Calculated properties

Task: estimate the r2SCAN+D3(BJ) result for Al<sub>3</sub>B<sub>5</sub>N<sub>8</sub> (Amm2) (under an applied pressure of 6 GPa).
Answer: longest distance from B to its first shell of neighbours 1.507 Å and change in volume -11.93 %

Task: estimate the PBE+U result for Cs<sub>3</sub>VGe<sub>2</sub>O<sub>7</sub> (C2/c).
Answer: lattice constant a 9.800 Å, lattice constant b 18.10 Å, lattice constant c 7.892 Å and β of the conventional cell 126.9 °

Task: estimate the rev-vdW-DF2 result for LaLuB<sub>6</sub>C<sub>6</sub> (R3m).
Answer: density of states within about 0.4 eV of the Fermi level 0.209 states/eV per atom

Task: estimate the GGA-PBEsol result for TaVO5 (Pm).
Answer: calculated smallest direct gap 1.276 eV

Task: estimate the HSE06@PBE result for Si<sub>2</sub>GeO<sub>6</sub> (C2) (ε<sub>biax</sub> = +2.25% in the (001) plane, all other strains zero).
Answer: calculated band gap 6.39 eV

Q: What does GGA-PBE give for Sc3TiAl2O9 (P4/mmm) (remark: doubtful)?
A: The density of states within about 0.4 eV of the Fermi level is 0.221 states/eV per atom.

Task: estimate the MACE-MPA-0 (machine-learned potential) result for Co6ZrSiGe5 (P6mm) (+3% biaxial strain in the (0001) plane, other dimensions held).
Answer: energy relative to the unstrained cell 27.99 meV/atom and mean in-plane stress, positive in tension 10.44 GPa

Task: estimate the LDA result for ordered W<sub>0.5</sub>Mo<sub>0.5</sub>Se<sub>2</sub> (Pmn2<sub>1</sub>).
Answer: volume 19.8 Å³/atom

Q: What does GGA-PBE give for NbAs (I41md) (-3% biaxial strain in the (100) plane)?
A: The energy relative to the unstrained cell is 24.39 meV/atom and the mean in-plane stress, positive in tension is -7.541 GPa.

Task: estimate the GGA-PBE result for PtPdNi<sub>2</sub>Si<sub>4</sub> (Pm) ((001) in-plane biaxial strain of +2.4%).
Answer: longest distance from Ni to its first shell of neighbours 2.843 Å and strain normal to the (001) plane -2.290 %

Task: estimate the HSE06@PBE result for 2H ε-gallium selenide.
Answer: calculated band gap 1.50 eV
When it is measured, the band gap is 2.0 eV (300 K).

Task: estimate the PBE+D3(BJ) result for TaWMo2Se8 (P-6m2) (-0.8% biaxial strain in the (0001) plane).
Answer: volume 19.9 Å³/atom

Task: estimate the r²SCAN result for ordered Si<sub>0.5</sub>Ge<sub>2.5</sub>N<sub>4</sub> (Pm) ((001) in-plane biaxial strain of +0.8%).
Answer: mean electron mass 0.29 m_e

Q: What does GGA-PBEsol give for YbSi (Cmcm) (+1.6% uniaxial strain along [100]) (remark: doubtful: two programs disagree under PBEsol)?
A: The density of states within about 0.2 eV of the Fermi level is 0.398 states/eV per atom, the mean Fermi velocity is 3.623 10⁵ m/s and the energy relative to the unstrained cell is 1.503 meV/atom.

Q: What does GGA-PBEsol give for ScAu<sub>2</sub> (I4/mmm)?
A: The volume is 17.8 Å³/atom.

Q: What does GGA-PBE give for Sn2CGe (P3m1)?
A: The volume is 21.7 Å³/atom.

Task: estimate the PET-OMat-S (machine-learned potential) result for TiMoC (P3m1) ((10-10) in-plane biaxial strain of -1.2%).
Answer: energy relative to the unstrained cell 4.285 meV/atom and mean in-plane stress, positive in tension -4.617 GPa

Q: What does TPSS give for MoV<sub>3</sub>Se<sub>8</sub> (C2/m) (remark: doubtful: it includes the strain energy of another functional's geometry)?
A: The energy of formation is -0.55 eV/atom.

Q: What does PET-OMAD-S (machine-learned potential) give for ZnSnAsSb (R3m)?
A: The volume is 27.7 Å³/atom.

Task: estimate the GGA-PBE result for Nb2WVO8 (C2/m) (+1.6% biaxial strain in the (100) plane, other dimensions held) (remark: not the ground state).
Answer: net moment 0.20 μB/atom

Q: What does GGA-PBE give for V<sub>2</sub>W<sub>3</sub>N<sub>5</sub> (P-6m2)?
A: The lattice constant a is 2.830 Å, the lattice constant c is 14.02 Å, the density is 12.36 g/cm³, the mean distance to the nearest neighbour is 2.139 Å, the shortest distance from V to its first shell of neighbours is 2.093 Å and the longest distance from V to its first shell of neighbours is 2.113 Å.

Task: estimate the GGA-PBEsol result for BaAl2HfO6 (R3).
Answer: hole mass (harmonic mean over directions) 1.231 m_e

Q: What does MACE-MPA-0+D3(BJ) (machine-learned potential) give for Na3SbS4 (I-43m) (+1% uniaxial strain along [111])?
A: The volume is 22.3 Å³/atom.
Measurements on unstrained Na3SbS4 (P-421c) find a volume of 23.39 Å³/atom (diffraction).

Q: What does PBE+D3(BJ) give for In2TeSe (R3m) (-3% biaxial strain in the (0001) plane)?
A: The hole mass (harmonic mean over directions) is 0.243 m_e, the energy relative to the unstrained cell is 12.87 meV/atom and the mean in-plane stress, positive in tension is -2.225 GPa.

Task: estimate the r2SCAN+rVV10 result for Rh<sub>3</sub>PtNi<sub>2</sub>Al<sub>6</sub> (P4mm) ((001) in-plane biaxial strain of -1.5%).
Answer: calculated band gap 0.00 eV

Task: estimate the PET-MAD-S 1.6 (machine-learned potential) result for Au<sub>4</sub>Cu (R-3m).
Answer: volume 16.7 Å³/atom

Q: What does GGA-PBEsol give for Sr2HfZrO6 (P4/mmm)?
A: The calculated smallest direct gap is 3.708 eV.

Task: estimate the GGA-PBE result for Mn3PtNi8 (P4/mmm) (+1.2% biaxial strain in the (001) plane).
Answer: strain normal to the (001) plane -1.382 %

Task: estimate the HSE06@PBE result for sodium arsenide (Na<sub>3</sub>As) (Fm-3m).
Answer: calculated smallest direct gap 0.850 eV

Task: estimate the GGA-PBE result for AuAg<sub>9</sub>In<sub>2</sub> (Cmmm) (shear strain of +1.12% between the [001] and [010] directions).
Answer: density of states within about 0.4 eV of the Fermi level 0.297 states/eV per atom, energy relative to the unstrained cell 0.248 meV/atom and shear stress 0.367 GPa

Q: What does PET-OMAD-S (machine-learned potential) give for Ba2TiSnO6 (P4mm) (+2% biaxial strain in the (001) plane)?
A: The energy relative to the unstrained cell is 9.566 meV/atom and the mean in-plane stress, positive in tension is 5.529 GPa.

Q: What does GGA-PBEsol give for tungsten mononitride (WN) (P6<sub>3</sub>/mmc)?
A: The density is 16.36 g/cm³, the mean distance to the nearest neighbour is 2.173 Å, the lattice constant a is 2.877 Å, the lattice constant c is 5.603 Å and the mean distance from the W site to its 6 nearest neighbours is 2.173 Å.
Experimentally, WN (phase not stated) has a density of 15940 kg/m³.